With r²SCAN+SOC, we obtain for rhombohedral Hf₂Ta₂V₃C₇ (#160) (remark: doubtful: it includes the strain energy of another functional's geometry) an E_f of -0.7 eV/atom.
With r²SCAN, we obtain for the (11-20) surface of LaFe2Si (R-3m) (6.1 Å film) a WF of 3.7 eV.
With HSE12s, we obtain for a (010) slab of monoclinic Ca₂CrSbO₆ (#14) (11.0 Å film) an EA of 4.4 eV.
Calculations on a (101̄0) slab of hexagonal WRh₃ (#194) (4.7 Å film) with PET-OMAD-S (machine-learned potential) yield a surface formation energy of 2.5 J m⁻².
With r²SCAN+D3(BJ), we obtain for a neutral Te monovacancy (VTe) (site 2 of 3) in trigonal TiPtSTe₃ (#156) (24-atom cell) an average nearest-neighbor outward relaxation at the defect site of 0.086 Å and a largest displacement of a host atom of 0.095 Å.
Calculations on a neutral Si interstitial in TiSi3O8 (C2) (24-atom cell, from the pure elements) with HSE (remark: doubtful: it includes the strain energy of another functional's geometry) yield a defect formation energy of 3.6 eV.
With HSE, we obtain for the (010) surface of Nb3WMo6 (P21/m) (4.5 Å film) a computed bandgap of 0.0 eV.
Calculations on a (101̄1) slab of rhombohedral Co₇Pt₆ (#166) (12.1 Å film) with r²SCAN yield an average nearest-neighbor distance of 2.468 Å, a slab thickness d between the centres of the outermost atoms of 11.41 Å and a shortest interatomic distance of 2.298 Å.
Calculations on tetragonal Ti₃Co₂ (#123) with GGA-PBEsol yield an E_f of -0.3 eV/atom.
With r²SCAN, we obtain for In at the Sn position (InSn) (site 2 of 4) in tetragonal ordered Sn₀.₅Ge₀.₀₆₂₅Si₀.₄₃₇₅ (#81) (1 in 16) an a-axis lattice constant of 5.996 Å, a lattice parameter c of 12.07 Å, a doped-site bond distance d_avg, averaged over the 4 nearest neighbours of 2.708 Å and a relative change in mean atomic volume of -0.053 %.
Calculations on a neutral vanadium-on-Ti antisite (site 1 of 2) in tetragonal Ti₃VMn₄ (#123) (32-atom cell, from the pure elements) with r²SCAN yield a defect formation energy of -0.3 eV.
Calculations on a thin film exposing the (100) face of Zr₂ZnIn (about 11 Å thick ({110} on the underlying tetragonal axes), with Cd for the outermost In) with vdW-DF-cx yield a mean density of states in a window of roughly ±0.2 eV centred on EF of 1.122 states/eV per atom.
With GGA-PBEsol, we obtain for Mg at the Cu position (MgCu) in monoclinic Cu₂CrGaO₄ (#12) (1 in 8) (remark: doubtful: the moment doesn't fit the electron count, so bands are partly filled on this k-mesh) a total magnetic moment per cell of 0.882 Bohr magnetons and a maximum spin magnetic moment on a single atom of 2.463 Bohr magnetons.
With MACE-MPA-0 (machine-learned potential), we obtain for a neutral Ga monovacancy (VGa) (site 1 of 4) in tetragonal Sc₂TiGa₉ (#123) (24-atom cell, from the pure elements) a defect formation energy of 0.5 eV.
Calculations on a (101̄1) slab of rhombohedral Cu₃Si₂ (#166) (4.6 Å film) with vdW-DF-C09 (remark: doubtful) yield a WF of 4.3 eV.
Calculations on a (001) slab of tetragonal Ti₂NbCN₂ (#139) (12.8 Å film) with DFT-LDA (remark: doubtful: it includes the strain energy of another functional's geometry) yield a surface formation energy of 1.8 J m⁻².
Calculations on trigonal GaBP₂ (#156) with PET-OMat-S+D3(BJ) (machine-learned potential) yield a bulk modulus B0 of 110 GPa.
Calculations on tetragonal Mn₂Fe₂Co₃ (#139) with PET-OMat-S (machine-learned potential) (remark: without LO-TO splitting) yield a highest optical phonon frequency at Γ of 264 cm⁻¹.
Calculations on Ba3Al4 (Immm) with r²SCAN yield a mean density of states in a window of roughly ±0.2 eV centred on EF of 0.931 states/eV per atom.
With DFT-LDA, we obtain for Hg at the In position (HgIn) in hexagonal InGaO₃ (1 in 8) (remark: doubtful: it includes the strain energy of another functional's geometry) a substitution energy of 4.7 eV.
Calculations on a neutral Pd monovacancy (VPd) (site 2 of 3) in tetragonal Ca₂Pd₄Ga₃Sb (#115) (30-atom cell) with r²SCAN yield an average nearest-neighbor outward relaxation at the defect site of -0.225 Å and a largest displacement of a host atom of 0.237 Å.
With GGA-PBEsol, we obtain for a thin film exposing the (110) face of Ti₂FeIn (about 8 Å thick (on the ordered crystal's own axes)) an a-axis lattice constant of 4.080 Å, a b-axis length of 7.472 Å, an average nearest-neighbor distance of 2.565 Å and a thickness between the outermost atoms of 6.664 Å.
With rev-vdW-DF2, we obtain for Sb substituting for S in demicheleite-(Cl) (BiSCl) (Pnma) (12.5% Sb) (remark: doubtful: it relaxed to a cell whose proportions differ from the given one's by over 8%) a computed largest spacing between adjacent energy levels near the Fermi level of 0.905 eV and a computed energy gap between occupied and unoccupied states of 0.074 eV. In experiments on undoped BiSCl (Pnma), the band gap is 1.89 eV (experimental value quoted from Springer Materials).
Calculations on a (112̄0) slab of rhombohedral Ta₄Mo₃ (#160) (11.3 Å film) with r²SCAN yield an average nearest-neighbor distance of 2.706 Å, a slab thickness d between the centres of the outermost atoms of 9.220 Å and a shortest interatomic distance of 2.655 Å.